First-principles data

| Compound | Symmetry | Case | Method | Remark | Result | experimental value |
|---|---|---|---|---|---|---|
| BaPbTi2O6 | P4/mmm | - | GGA-PBE | - | atomic volume 12.7 Å³/atom | - |
| MnCoP | P-62m | - | GGA-PBEsol | - | magnetization M 0.97 μ_B/atom | MnCoP (Pnma): saturation moment per atom = 1 μB (approximate) |
| Fe2Pt3Mn3 | #99 | - | GGA-PBEsol | doubtful | mean density of states in a window of roughly ±0.2 eV centred on EF 1.085 states/eV per atom; electron spin polarization in an energy window around EF -11.77 %; largest on-site spin moment 2.615 μ_B | - |
| Sr2AlTaO6 | #123 | ε_biax = +1% in the (001) plane | GGA-PBEsol | - | lattice strain perpendicular to the (001) planes -0.647 % | - |
| Pd2Cu3 | P4/mmm | +1.12% shear strain between [110] and [001] | DFT-LDA | - | energy difference ΔE with respect to the unstrained lattice 0.567 meV/atom; shearing stress (τ) 1.293 GPa | - |
| Li4NCl | #166 | ε_biax = -2% in the (0001) plane | GLLB-SC | - | calculated Eg^dir 4.211 eV | - |
| Ge2SiC | #156 | - | GGA-PBE | - | atomic volume 16.9 Å³/atom | - |
| stannite-type Cu2CoSiS4 | - | at a pressure of 2.5 GPa | GGA-PBEsol | - | cell length a 5.069 Å; lattice constant c 10.25 Å; D_calc 4.315 g/cm³; mean nearest-neighbour distance 2.179 Å; shortest Cu–X distance (X in the first shell) 2.229 Å; maximum distance from Cu to its first-shell neighbors 2.229 Å | Cu2CoSiS4 (I-42m) at ambient pressure: a = 5.264, c = 10.316 Å (X-ray powder diffraction); Cu2CoSiS4 (tetragonal, I-42m) at ambient pressure: density = 3.9764 g/cm³ (calculated from X-ray cell) |
| WMo3N4 | #187 | +2.4% shear deformation between [11-20] and [1-100] | GGA-PBEsol | - | calculated energy band gap 0.00 eV | - |
| InAl2P3 | #156 | - | GGA-PBE | - | atomic volume 22.6 Å³/atom | - |
| Al2SeS | #31 | - | DFT-LDA | doubtful: it includes the strain energy of another functional's geometry | formation enthalpy -0.75 eV atom⁻¹ | - |
| Ni6GeSi | #123 | +2% axial strain along [001] at fixed cross-section | PET-OMat-S (machine-learned potential) | - | energy difference ΔE with respect to the unstrained lattice 3.962 meV/atom; uniaxial normal stress (compression negative) 5.596 GPa | - |
| spinel ZnMn2O4 | - | uniaxial [001] strain of +1.2% | GGA-PBE | not the ground state | largest on-site spin moment 3.827 μ_B | - |
| cubic perovskite PbHfO3 | - | - | DFT-LDA | - | atomic volume 13.4 Å³/atom | PbHfO3 (Pbam): volume = 14.10 Å³/atom (100 K, diffraction) |
| BaC2 | #15 | - | HSE06@PBE | - | calculated energy band gap 3.32 eV | - |
| InSb | #123 | - | GGA-PBEsol | - | mean density of states in a window of roughly ±0.2 eV centred on EF 0.552 states/eV per atom | - |
| RhCuAl3 | P-3m1 | - | GGA-PBEsol | - | calculated energy band gap 0.00 eV | - |
| TiWSi | #189 | - | GGA-PBEsol | - | atomic volume 14.8 Å³/atom | - |
| Cs2PbSnCl6 | #83 | -3% axial strain along [110] at fixed cross-section | GGA-PBEsol | - | direction-averaged hole mass mh (harmonic mean) 0.168 mₑ; energy difference ΔE with respect to the unstrained lattice 4.921 meV/atom; uniaxial normal stress (compression negative) -1.340 GPa | - |
| CdPtAgGa | #216 | fixed InPtAgGa cell | GGA-PBEsol | - | mean nearest-neighbour distance 2.821 Å; average nearest-neighbor distance at the 8-coordinate Cd site 2.821 Å | - |
| CuAl | #227 | - | MACE-MPA-0 (machine-learned potential) | - | min. optical phonon freq. at Γ (imag. as negative) 110.7 cm⁻¹ | - |
| wurtzite BN | - | ε_biax = -1% in the (10-10) plane | GGA-PBEsol | - | energy difference ΔE with respect to the unstrained lattice 4.105 meV/atom; average in-plane stress (σxx + σyy)/2 (tensile > 0) -10.87 GPa | - |
| RuCoNiPdSi8 | #160 | - | GGA-PBE | - | formation enthalpy -0.34 eV atom⁻¹ | - |
| Tl3AsS3 | #160 | ε_biax = -2% in the (11-20) plane | GGA-PBEsol | without LO-TO splitting | highest-frequency Γ mode without LO–TO splitting 343 cm⁻¹ | unstrained Tl3AsS3 (R3m): highest zone-centre phonon = 357 cm⁻¹ (powder, 77 K, infrared absorption) |